[r²SCAN] MgSiO3 post-perovskite (Cmcm): electronic permittivity by r2SCAN = 3.18; vs experimental value: MgSiO3 (Pbca): electronic permittivity 2.66 (along c, 60 K, polarised infrared reflectance)
[r²SCAN] Al3Mg3N5 (P1, No. 1): electronic permittivity by r2SCAN = 4.42
[r²SCAN] LiGeTe2 (P-1, No. 2): electronic permittivity by r2SCAN = 8.61
[r²SCAN] grossular garnet Al2Ca3Si3O12: electronic permittivity by r2SCAN = 3.05
[r²SCAN] In2GeTe4 (I-4, No. 82): electronic permittivity by r2SCAN = 10.83
[r²SCAN] Al2O3 (P4/m, No. 83): electronic permittivity by r2SCAN = 2.62; vs experimental value: Al2O3 (phase not stated): electronic permittivity 3.1
[r²SCAN] SnCa2S4 (P21/m, No. 11): electronic permittivity by r2SCAN = 7.50
[r²SCAN] Sn4BiNa11O16 (P2, No. 3): electronic permittivity by r2SCAN = 3.48
[r²SCAN] TaYSrBaO6 (Pc, No. 7): electronic permittivity by r2SCAN = 4.16
[r²SCAN] BiGaO3 (P4mm): electronic permittivity by r2SCAN = 5.33
[r²SCAN] anti-Ruddlesden-Popper Ca4Sb2O: electronic permittivity by r2SCAN = 7.69
[r²SCAN] K2O (C2/m): electronic permittivity by r2SCAN = 6.18
[r²SCAN] MgGeO3 (C2/m): electronic permittivity by r2SCAN = 3.18
[r²SCAN] MgHfSe3 (R-3): electronic permittivity by r2SCAN = 8.11
[r²SCAN] Na2KSb (Fm-3m, No. 225): electronic permittivity by r2SCAN = 6.76
[r²SCAN] VAg3O4 (Pmn21, No. 31): electronic permittivity by r2SCAN = 5.13
[r²SCAN] Sc2Ge2TeF13 (P-1, No. 2): electronic permittivity by r2SCAN = 2.57
[r²SCAN] CaB2O4 (P21): electronic permittivity by r2SCAN = 3.02
[r²SCAN] NbPO5 (C2/c): electronic permittivity by r2SCAN = 4.03
[r²SCAN] Al2ZnS4 (P1, No. 1): electronic permittivity by r2SCAN = 4.17
[r²SCAN] NaSbO3 (Ima2, No. 46): electronic permittivity by r2SCAN = 2.81
[r²SCAN] LaF3 (Pm-3n, No. 223): electronic permittivity by r2SCAN = 3.03
[r²SCAN] (H3O)2KV3(HF)6F18 (R-3): electronic permittivity by r2SCAN = 1.86
[r²SCAN] Tl2Ge2S5 (C2/c, No. 15): electronic permittivity by r2SCAN = 5.59